First-principles data

formula	space group	case	measured	theory	remark	result
La2ZnZrO6	Cmc21	-	-	r2SCAN+rVV10	-	ρ_calc 6.30 g/cc; crystal binding energy relative to isolated atoms 6.65 eV per atom
CrZn2S4	Fd-3m	-	-	r2SCAN+rVV10	-	magnetic moment 0.29 Bohr magnetons per atom
GaAlO3	R-3	-	-	diffusion Monte Carlo on cohesion (with LDA's fixed nodes)	-	DMC cohesive energy 5.79 eV per atom
NbFe6Al5	P2/m	-	-	r2SCAN meta-GGA	-	formation energy -0.19 eV per atom
Ga8CrTi15	P-6m2	-	-	r2SCAN meta-GGA	-	bulk modulus B 119 GPa
VAl2Li2O5	R3m	-	-	r2SCAN+U	-	bulk modulus B 143 GPa
Be2Sn2As3P	C2	-	-	r2SCAN+rVV10	-	ρ_calc 4.96 g/cc; formation energy ΔE_cp relative to the most competing phases 2 meV/atom; crystal binding energy relative to isolated atoms 3.69 eV per atom
Ti4CN2	R-3m	without spin polarization	-	r2SCAN+rVV10	-	V/N 10.8 Å3/atom
Gd4MgMnCr2O12	P-1	-	-	DFT (PBEsol)	the magnetic order is undecided	magnetic moment 1.25 Bohr magnetons per atom
WSc2O6	P-31m	-	-	r2SCAN meta-GGA	-	ρ_calc 6.05 g/cc; formation energy ΔE_cp relative to the most competing phases 113 meV/atom; crystal binding energy relative to isolated atoms 6.76 eV per atom
MgTi2	I4/mmm	no spin	-	r2SCAN meta-GGA	-	formation energy 0.03 eV per atom
GaMgTbLa	F-43m	-	-	r2SCAN meta-GGA	4f levels left out	calculated band gap 0.00 eV
Y3Si	Cmcm	-	-	r2SCAN meta-GGA	-	formation energy -0.50 eV per atom
Pd2Mg2H(2 2 1)	Cmce	-	-	DFT (PBEsol)	-	γ_surf 1.12 J/m2
TcLi2Cl6	P-31m	-	-	r2SCAN meta-GGA	-	V/N 20.5 Å3/atom
ScCoNiF7	P21/c	-	-	r2SCAN+U	-	largest atom-resolved magnetic moment 2.64 Bohr magnetons; volume magnetization μ_0M 0.00 T; energy by which FM order is favored over the best competing order -14 meV per magnetic atom
Ni2P2O7	P-31m	-	Ni2P2O7 (P21/c): volume 10.68 Å³/atom (diffraction)	a learned potential, on a structure that the potential relaxed and DFT didn't	-	equilibrium volume V_0 from ML force field relaxation only (no DFT relaxation) 11.54 Å3/atom; energy of formation ΔE_f from a machine-learned interatomic potential at the geometry optimized with that potential rather than DFT -2.108 eV per atom; ΔE_MLIP vs. competing phases (MLIP-relaxed, not DFT-relaxed) 39 meV/atom
antiperovskite Mg3SbN(1 0 0)	-	-	-	r2SCAN meta-GGA	may be polar	γ_surf 1.17 J/m2
Au6AlP3	P21/c	-	-	r2SCAN+rVV10	-	calculated band gap 0.00 eV
Hf2GeO6	P-1	-	-	r2SCAN meta-GGA	-	formation energy -3.12 eV per atom
Pt3MgO4(0 2 1)	Cmmm	-	-	r2SCAN meta-GGA	-	γ_surf 1.20 J/m2
Mo3IrTe5	C2/m	-	-	r2SCAN+rVV10	-	V/N 24.7 Å3/atom
In2FeTe4	Cm	-	-	r2SCAN meta-GGA	-	formation energy -0.31 eV per atom
Sn2Ir11RhSc2B2	P4mm	-	-	HSE06 hybrid DFT	-	HSE06 bulk modulus 280 GPa; elastic shear modulus μ at the HSE06 level 145 GPa; elastic modulus E at the HSE06 level 370 GPa